Computed values

vdW-DF-C09 run on NiCo2Cu (Pmm2, orthorhombic) finished: N(E) within ~0.2 eV of EF = 1.087 states/eV per atom, average band velocity magnitude at EF = 2.477 10⁵ m/s, spin polarization near the Fermi level = -69.49 %, largest atomic spin magnetic moment = 1.583 Bohr magnetons
PBEsol run on CsCl-type AlFe, +1% axial strain in the [001] direction finished: N(E) within ~0.2 eV of EF = 1.077 states/eV per atom, average band velocity magnitude at EF = 3.179 10⁵ m/s, spin polarization near the Fermi level = -72.92 %, largest atomic spin magnetic moment = 0.735 Bohr magnetons, E_strain = 0.694 meV atom⁻¹, σ_uniaxial (tensile > 0) = 1.852 GPa; vs lab value: unstrained AlFe (Pm-3m): ordered moment = 0 μB (for Fe)
PBEsol run on Pt5La (P6/mmm, hexagonal), -0.8% axial strain in the [1-100] direction (remark: doubtful) finished: N(E) within ~0.2 eV of EF = 0.714 states/eV per atom
LAK run on PbGe7 (P3m1, trigonal) finished: N(E) within ~0.2 eV of EF = 0.084 states/eV per atom
WC run on γ-CuTi (P4/nmm, tetragonal), -0.75% axial strain in the [110] direction finished: N(E) within ~0.2 eV of EF = 0.620 states/eV per atom, average band velocity magnitude at EF = 3.856 10⁵ m/s
PBEsol run on Sn4Pd (Ccce, orthorhombic) finished: N(E) within ~0.2 eV of EF = 0.322 states/eV per atom
r²SCAN run on CuCaSe2 (P4/mmm, tetragonal) (remark: doubtful) finished: N(E) within ~0.2 eV of EF = 0.270 states/eV per atom, average band velocity magnitude at EF = 7.491 10⁵ m/s
PBE+SOC run on CuSe (P4/nmm), +2.4% biaxial strain in the (001) plane, other dimensions held finished: N(E) within ~0.2 eV of EF = 0.738 states/eV per atom
PBE+D3(BJ) run on SnMoSe4 (P-6m2, hexagonal) finished: N(E) within ~0.2 eV of EF = 0.304 states/eV per atom
PBEsol+U run on AuLiF2 (P4/mmm, tetragonal) (remark: doubtful) finished: N(E) within ~0.2 eV of EF = 0.084 states/eV per atom
r2SCAN+rVV10 run on Pb4C3Ge (R3m, rhombohedral) finished: N(E) within ~0.2 eV of EF = 0.207 states/eV per atom
PBEsol run on fcc Ni, -0.8% axial strain in the [001] direction finished: N(E) within ~0.2 eV of EF = 1.646 states/eV per atom, average band velocity magnitude at EF = 2.860 10⁵ m/s, spin polarization near the Fermi level = -79.45 %, largest atomic spin magnetic moment = 0.628 Bohr magnetons, E_strain = 0.384 meV atom⁻¹, σ_uniaxial (tensile > 0) = -1.393 GPa; vs lab value: unstrained Ni (Fm-3m): ordered moment = 0.6 μB (for Ni, reduced to saturation at 0 K)
LDA run on Bi3Se4 (R-3m, rhombohedral), uniaxial strain ∥ [1-100]: +1.6%, transverse dimensions constant finished: N(E) within ~0.2 eV of EF = 0.392 states/eV per atom, σ_uniaxial (tensile > 0) = 1.123 GPa
PBE run on AuGe2 (Fm-3m, cubic) finished: N(E) within ~0.2 eV of EF = 0.523 states/eV per atom, average band velocity magnitude at EF = 8.647 10⁵ m/s
r²SCAN run on PtLa (Cmcm, orthorhombic) finished: N(E) within ~0.2 eV of EF = 0.713 states/eV per atom, average band velocity magnitude at EF = 5.619 10⁵ m/s
PBE run on CoBiS3 (P4mm, tetragonal), -2% axial strain in the [001] direction finished: N(E) within ~0.2 eV of EF = 0.821 states/eV per atom